Calculated properties

1. VWP₂ [Imm2]: r²SCAN+D3(BJ)-ATM average volume per atom 13.7 A^3/atom
2. K₂BiRuO₆ [Fm-3m]: TM ΔEf -1.21 eV atom⁻¹
3. TiPt2S3Se3 [P3m1], -4.5% biaxial strain in the (0001) plane: r²SCAN+D3(BJ) cell length a 3.420 Å, c lattice constant 17.64 Å, density ρ 7.167 g/cc, mean nearest-neighbour (NN) spacing 2.416 Å, shortest S–neighbor distance in the first coordination shell 2.369 Å, maximum first-shell bond length around sulfur 2.396 Å
4. Mg₄SSe₃ [Pm-3m], pressurized to 12 GPa: PET-OMAD-S (machine-learned potential) mean κ_lat (T = 300 K) 22.55 W/(m K), isotropic average of the lattice thermal conductivity tensor at room temperature in the absence of isotopic disorder 23.95 W/(m K)
5. NaInTe₂ [I4/mcm]: r2SCAN average volume per atom 31.8 A^3/atom [experimental value: volume 31.53 Å³/atom (diffraction)]
6. LaPtGe [Fdd2]: r2SCAN calculated electronic band gap 0.00 eV [experimental value: LaPtGe (I41md): band gap 0 eV (a metal, no gap)]
7. double perovskite Ba₂ScSbO₆: PET-OMAD-S (machine-learned potential) average volume per atom 13.8 A^3/atom
8. Sc₂PBi [P6₃/mmc], pressurized to 1 GPa: r2SCAN cell length a 3.904 Å, c lattice constant 13.55 Å, density ρ 6.127 g/cc, mean nearest-neighbour (NN) spacing 2.746 Å, shortest Bi–neighbor distance in the first coordination shell 2.990 Å, maximum first-shell bond length around bismuth 2.990 Å